Formula & Symmetry & System & Functional & Remark & Result & experiment \\
\hline
Al$_3$GaP$_4$ & Pmm2, No. 25 & - & LDA & - & density of states within about 0.2 eV of the Fermi level 0.184 states/eV per atom & - \\
double perovskite WZnSr$_2$O$_6$ & P2$_1$/c, No. 14 & +1.5% uniaxial strain along [010], other dimensions held & PBEsol & doubtful & mean electron mass 1.82 electron masses & - \\
SrLaFe2O6 & P4/mmm & - & MACE-MPA-0 (machine-learned potential) & - & elastic constant C44 88.64 GPa; Poisson's ratio (Hill average) 0.274; longitudinal speed of sound in a polycrystal 6.736 km/s; transverse speed of sound in a polycrystal 3.758 km/s; elastic Debye temperature 541.0 K & - \\
WC-type MoC & - & at 3 GPa & PET-OMat-S (machine-learned potential) & without LO-TO splitting & top optical phonon 594 cm⁻¹ & - \\
InYO$_3$ & R3c, No. 161 & - & MACE-MPA-0 (machine-learned potential) & without LO-TO splitting & top optical phonon 567 cm⁻¹ & InYO3 (P63cm): highest zone-centre phonon = 611 cm⁻¹ (powder, 295 K, Raman) \\
Sn$_2$CoMn & P2/m, No. 10 & - & MACE-MPA-0 (machine-learned potential) & - & lowest optical phonon at the zone centre (negative if imaginary) 57.16 cm⁻¹ & - \\
Pt2Ni2SiGe3 & Pm & +3% biaxial strain in the (010) plane & SevenNet-0 (machine-learned potential) & - & volume 15.0 Å³ per atom & - \\
CdHgO2 & P4/mmm & - & PBE & - & volume 14.4 Å³ per atom & CdHgO2 (C2/m): volume = 15.04 Å³/atom (diffraction) \\
SnZn$_2$GeO$_6$ & R3, No. 146 & - & rigid-ion Morse (force field) & - & volume 10.2 Å³ per atom & - \\
Li$_4$Mg$_2$SiSn & Cmm2, No. 35 & +2% uniaxial strain along [001], other dimensions held & PBEsol & - & energy relative to the unstrained cell 1.120 meV/atom; uniaxial stress, positive in tension 1.194 GPa & - \\
Ge$_2$N$_2$O & Imm2, No. 44 & -3% uniaxial strain along [010] & PET-MAD-S 1.6 (machine-learned potential) & - & energy relative to the unstrained cell 6.222 meV/atom; uniaxial stress, positive in tension -4.762 GPa & - \\
K$_2$Se$_5$ & P2$_1$2$_1$2$_1$, No. 19 & - & PBE & - & density 3.402 g/cm³; mean distance to the nearest neighbour 2.664 Å; lattice constant a 6.655 Å; lattice constant b 6.866 Å; lattice constant c 20.21 Å; mean distance from the K site to its first shell of neighbours 3.658 Å & - \\
AgHf$_2$ & I4/mmm, No. 139 & - & PET-OMat-S (machine-learned potential) & - & volume 20.7 Å³ per atom & - \\
CaH$_2$ & P4/nmm, No. 129 & at 16 GPa & PET-MAD-S 1.6+D3(BJ) (machine-learned potential) & - & volume 9.3 Å³ per atom & CaH2 (Pnma) at ambient pressure: volume = 11.98 Å³/atom (diffraction) \\
SnGe$_2$Te$_3$ & I4/mmm, No. 139 & at 3 GPa & PBEsol & - & volume 26.1 Å³ per atom & - \\
B1 LiH & - & +2% biaxial strain in the (001) plane & PBEsol & - & calculated band gap 2.52 eV & - \\